When h-boron nitride in No. 194 (+2.4% [11-20] uniaxial strain) is calculated with HSE06@PBE, the theoretical electronic band gap is 4.7 eV. Experimentally, unstrained BN (hexagonal, P63/mmc) has a band gap of 5.95 eV (single crystal, direct, estimated from experiment).

When thortveitite-type indium pyrosilicate is calculated with PBEsol0, the theoretical electronic band gap is 5.1 eV.

When zinc-blende GeC in F-43m (+3.6% uniaxial strain along [111], other dimensions held) is calculated with r2SCAN (remark: without LO-TO splitting), the highest optical phonon frequency at Γ is 660 cm-1.

We ran LAK on stumpflite (PtSb) (initialized in the P63/mmc phase) and found that its E_f is -0.4 eV/atom. As measured, PtSb (P63/mmc) has a formation enthalpy of -0.545 eV/atom (298.15 K, direct synthesis calorimetry).

When a two-dimensional structure of VSSe is calculated with WC, the density of states N(E) averaged over approximately E_F ± 0.2 eV is 0.565 states/eV per atom, the spin polarization near E_F is -9.48 % and the largest on-site spin moment is 0.658 μ_B.

We ran PBEsol on InSc3N4 in No. 25 and found that its mass per unit volume is 4.682 g/cm³, its average nearest-neighbour interatomic distance is 2.131 Å, its a-axis lattice constant is 3.712 Å, its lattice constant b is 4.529 Å, its cell length c is 6.450 Å and its average nearest-neighbor distance at the 4-coordinate Sc site is 2.165 Å.

When VMn7C2 in P4/mmm is calculated with r2SCAN (remark: doubtful), the magnetic moment is 1.7 μB/atom.

When Pd2Ge in No. 62 is calculated with PBEsol (remark: doubtful: it includes the strain energy of another functional's geometry), the E_f is -0.5 eV/atom.

We ran LDA on Ni4GeSi3 in Pm and found that its d_min(Ni–first shell) is 2.234 Å and its distance from nickel to the furthest atom in its first coordination sphere is 2.717 Å.

When GaIn3N4 in No. 6 is calculated with PET-MAD-S 1.6 (machine-learned potential), the cell volume per atom is 14 Å³ per atom.

When Li2Co6Pd2In3 in No. 194 is calculated with PBE, the E_f is 0.0 eV/atom.

We ran PBE+D3(BJ) on ZnCd3Se4 in No. 121 and found that its lowest ω_opt(Γ) (< 0 if imaginary) is 30.40 cm-1.